Simulation summary

| compound | space group | system | functional | volume [Å³ per atom] | experimental value |
|---|---|---|---|---|---|
| CO$_{2}$ | P4$_{2}$/mnm | at 2 GPa | HSE06+D3 | 13 | CO2 (Pa-3) at ambient pressure: volume 14.82 Å³/atom (150 K, diffraction) |
| L10 FeNi | - | -2.4% axial strain in the [001] direction | EAM (force field) | 10 | unstrained FeNi (P4/mmm): volume 11.49 Å³/atom (diffraction) |
| CrPt | Pmma | - | SevenNet-l3i5 (machine-learned potential) | 14 | - |
| LiICl$_{2}$ | P6$_{3}$/mmc | - | HSE06 | 28 | - |
| MgZn2O3 | I-4m2 | -1% biaxial strain in the (110) plane | LDA | 12 | - |
| ZrTa$_{2}$C$_{3}$ | Immm | - | PBEsol | 11 | - |
| Y$_{2}$NiSnO$_{6}$ | P4/mmm | - | PET-OMat-S (machine-learned potential) | 12 | - |
| MnCo | Pnma | - | r²SCAN | 10 | - |